{"formula": "orthorhombic Ga2AlP3", "sg": "Cmc2_1", "xc": "HSE06", "calculated smallest direct gap [eV]": 2.509}
{"formula": "tetragonal LiBiOSe", "sg": "P4/nmm", "xc": "M06", "calculated smallest direct gap [eV]": 3.074}
{"formula": "triclinic SO2", "sg": "P1", "case": "at 2 GPa", "xc": "N12-SX", "calculated smallest direct gap [eV]": 4.617}
{"formula": "orthorhombic SnS", "sg": "Cmc2_1", "case": "at 2 GPa", "xc": "PBE0", "calculated smallest direct gap [eV]": 1.920, "observed": "SnS (orthorhombic alpha, Pnma) at ambient pressure: smallest direct gap 1.5 eV"}
{"formula": "cubic Rb2NaIrO6", "sg": "Fm-3m", "xc": "SCAN0", "calculated smallest direct gap [eV]": 2.046, "median ħω of optical transitions [eV]": 3.653}
{"formula": "rhombohedral Zn7S4Te3", "sg": "R3m", "xc": "HSE06", "calculated smallest direct gap [eV]": 1.144, "orientationally averaged effective hole mass (harmonic average) [m_0]": 0.323}
{"formula": "monoclinic PtSBr2", "sg": "P2_1/m", "xc": "TPSS", "calculated smallest direct gap [eV]": 1.522}
{"formula": "tetragonal Be2CuAlTe4", "sg": "I-42m", "xc": "DD-r²SCANH", "calculated smallest direct gap [eV]": 2.692}
{"formula": "cuprite Cu2O", "case": "at 8 GPa", "xc": "PBEsol", "calculated smallest direct gap [eV]": 0.697, "observed": "Cu2O (Pn-3m) at ambient pressure: band gap 2.2 eV (direct)"}
{"formula": "cubic ZrRu2Si", "sg": "Fm-3m", "case": "uniaxial [001] strain of -1%", "xc": "LC-ωPBE", "calculated smallest direct gap [eV]": 5.012}
{"formula": "tetragonal KNbO3", "sg": "P4mm", "case": "uniaxial [001] strain of -1%", "xc": "DD-r²SCANH", "calculated smallest direct gap [eV]": 4.387}
{"formula": "tetragonal CdAl2S4", "sg": "P-42m", "xc": "HSE06", "calculated smallest direct gap [eV]": 3.607, "observed": "CdAl2S4 (I-4): band gap 3.94 eV (single crystal, 85 K, transmittance and reflectance)"}